Calculated properties

We ran HSE06 on 4H-SiC (initial space group P63mc, form 2) and found that its calculated smallest direct gap is 4.417 eV. In the lab, SiC (3C, F-43m) shows a smallest direct gap of 6.0 eV (298 K).
We ran PBEsol on cubic perovskite SrHfO3 and found that its calculated smallest direct gap is 3.970 eV. In experiments on SrHfO3 (Pnma), the band gap is 6.1 eV (film, spectroscopic ellipsometry).
We ran PBE0 on Ge2CO6 (C222) and found that its calculated smallest direct gap is 6.214 eV.
When LiAgCl2 (R3m) is calculated with PBEsol, the calculated smallest direct gap is 2.222 eV.
When MoSeTe (P63mc) is calculated with PBE0@PBE, the calculated smallest direct gap is 2.403 eV.
When beta-NaS (under uniaxial strain of -1% in the [0001] direction) is calculated with HSE06, the calculated smallest direct gap is 2.413 eV.
When Y3ScO6 (R3) is calculated with PW91, the calculated smallest direct gap is 4.752 eV.
We ran HSE06@PBE on Cd5HgTe6 (P3m1) and found that its calculated smallest direct gap is 1.179 eV.